Calculated properties

According to r2SCAN+rVV10, Zr2TiSn2Se10 in P3m1 has a cell parameter a of 3.766 Å, a lattice parameter c of 30.91 Å, a mass density of 5.500 g cm⁻³ and an avg. NN distance r<sub>NN</sub> of 2.675 Å.
At the DFT (r2SCAN) level, C4H10Cl2N6O4Zn in P21/c shows a cell parameter a of 8.113 Å, a b of 7.333 Å, a lattice parameter c of 11.56 Å, a mass density of 2.019 g cm⁻³, an avg. NN distance r<sub>NN</sub> of 1.215 Å and an interaxial angle β in the conventional cell of 125.0 °. Experiment gives it a = 8.02, b = 7.26, c = 11.54 Å (X-ray diffraction, on the paper's own axes).
At the DFT (r2SCAN) level, CsCl-type AgLa in Pm-3m shows a mass density of 7.383 g cm⁻³, an avg. NN distance r<sub>NN</sub> of 3.304 Å, a cell parameter a of 3.815 Å and a mean bond length between the Ag site and its 8 nearest neighbours of 3.304 Å. Experimentally, it has a = 3.79 Å (CsCl type).
According to DFT (r2SCAN), Pd<sub>2</sub>Ru<sub>3</sub>Ta<sub>3</sub> in Pmmm, no. 47 (-2.25% biaxial strain in the (100) plane) has a cell parameter a of 3.954 Å, a b of 3.863 Å, a lattice parameter c of 7.864 Å, a mass density of 14.64 g cm⁻³, an avg. NN distance r<sub>NN</sub> of 2.692 Å and a shortest bond length from Ta to its first coordination sphere of 2.632 Å.
According to WC, BiSc<sub>3</sub>O in Pm-3m, no. 221 (on the lattice of Sc3InO) has a theoretical energy gap of 0.00 eV.
At the WC level, AlMg<sub>3</sub>Pd<sub>4</sub> in P4/mmm, no. 123 (P4/mmm order with 33% unlike pairs) shows a N(E) within ~0.4 eV of E<sub>F</sub> of 0.368 states/eV per atom.
According to DFT-PBEsol, SnLi<sub>2</sub>GeO<sub>4</sub> in Cm, no. 8 has a V/N of 12.0 A^3/atom.
According to TM, NbMo<sub>2</sub>Te<sub>6</sub> in C2/m, no. 12 (remark: doubtful: it includes the strain energy of another functional's geometry) has an E<sub>f</sub> of -0.32 eV per atom.
According to PET-OMAD-S (machine-learned potential), VZr<sub>3</sub>N in C2/m, no. 12 has an E<sub>f</sub> of -0.66 eV per atom.
At the DFT-PBEsol level, AlAuLa in P-6m2, no. 187 shows a theoretical energy gap of 0.00 eV.
According to OFR2, AuCu7 in Fm-3m has a V/N of 12.2 A^3/atom.
At the hybrid DFT (HSE06) level, Na<sub>3</sub>Ba<sub>3</sub>As<sub>2</sub>Bi in P-62m, no. 189 shows a CBM effective mass of 0.13 m₀.
At the hybrid DFT (HSE06) level, ZrCo<sub>6</sub>Si<sub>4</sub> in P-6m2, no. 187 shows a theoretical energy gap of 0.00 eV.
According to DFT (r2SCAN), Cd<sub>5</sub>ZnHg<sub>6</sub>Se<sub>4</sub>Te<sub>8</sub> in Fmm2, no. 42 (+2.4% shear strain between [100] and [010]) has an E(ε) − E(0) of 0.549 meV atom⁻¹ and a tangential stress of 0.221 GPa.
At the WC level, Ni<sub>2</sub>CoSi<sub>2</sub> in I4/mmm, no. 139 (on the lattice of WNi2Si2) shows a magnetic moment per atom of 0.17 μB/atom.
According to DFT (r2SCAN), AlO in Imm2, no. 44 (on the lattice of GaO) has a theoretical energy gap of 2.75 eV.
At the DFT (r2SCAN) level, GeSc<sub>2</sub>S<sub>2</sub>Te<sub>2</sub> in Imm2, no. 44 shows a cell parameter a of 5.491 Å, a b of 5.745 Å, a lattice parameter c of 11.17 Å, a mass density of 4.540 g cm⁻³, an avg. NN distance r<sub>NN</sub> of 2.578 Å and a shortest bond length from Sc to its first coordination sphere of 2.519 Å.
According to rSCAN, MoAlO2 in R-3m (at 16 GPa) has a theoretical energy gap of 0.00 eV.
According to r2SCAN+D3(BJ), SnTa<sub>2</sub>S<sub>4</sub>Se<sub>2</sub> in P3m1, no. 156 has a theoretical energy gap of 0.00 eV.
At the DFT-PBEsol level, MgMnSn in P4/nmm (spins alternating (001) planes) shows a magnetic moment per atom of 0.00 μB/atom.
According to PBEsol+DMFT, Al<sub>3</sub>NiPt<sub>2</sub> in I-42d, no. 122 has a theoretical energy gap of 0.00 eV.
At the rVV10 level, C<sub>14</sub>H<sub>8</sub>S<sub>6</sub> in P2<sub>1</sub>/c, no. 14 (at 1 GPa) shows a directionally averaged hole effective mass (harmonic mean) of 2.022 m₀.
According to hybrid DFT (HSE06), TaHfBa<sub>2</sub>O<sub>6</sub> in P4/mmm, no. 123 has a theoretical energy gap of 0.00 eV.
At the DFT (LDA) level, Sn<sub>4</sub>AgAuNi<sub>2</sub> in P2/m, no. 10 shows a V/N of 18.8 A^3/atom.